MACE-MPA-0 (machine-learned potential) gives half-Heusler CoVSb (at 2.5 gigapascals) a V/N of 16.1 A^3/atom.

PET-MAD-S 1.6 (machine-learned potential) gives monoclinic Cd₂Si₂BiAs₃ (C2, No. 5) a lowest q = 0 optical phonon frequency ν_opt (minus sign if imaginary) of 39.65 cm-1.

HSE06 hybrid DFT gives tetragonal ZnLi₂GeTe₄ (I4̄, No. 82) (remark: doubtful) a CBM effective mass of 0.60 m_0.

HSE06 hybrid DFT predicts that rhombohedral Ga₃In₂P₅ (R3m, No. 160) has a V/N of 22.5 A^3/atom.

HSE06 hybrid DFT predicts that hexagonal AgCu₅ (P6̄m2, No. 187) has a V/N of 13.1 A^3/atom.

HSEsol gives rhombohedral Sn₃C (R3̄m, No. 166) a V/N of 22.0 A^3/atom.

DFT-LDA gives rhombohedral Sn₂PtSe₆ (R3̄, No. 148) a formation energy per atom of -0.41 eV/atom.

HSE06 hybrid DFT predicts that KTlGe2Br6 (R3) has a calculated energy gap of 3.55 eV.

Experiment gives SnNi3 (Pm-3m) a volume of 13.03 Å³/atom (diffraction). SOGGA predicts that L12 SnNi₃ has a V/N of 12.3 A^3/atom.

HSE06 hybrid DFT gives cubic PdCaTe (F4̄3m, No. 216) a V/N of 24.5 A^3/atom.

DFT (PBEsol) gives trigonal Al₃Ga₂InAs₆ (P3m1, No. 156) a V/N of 23.6 A^3/atom.

DFT (PBEsol) gives orthorhombic HfYNO₂ (I2₁2₁2₁, No. 24) a CBM effective mass of 0.54 m_0.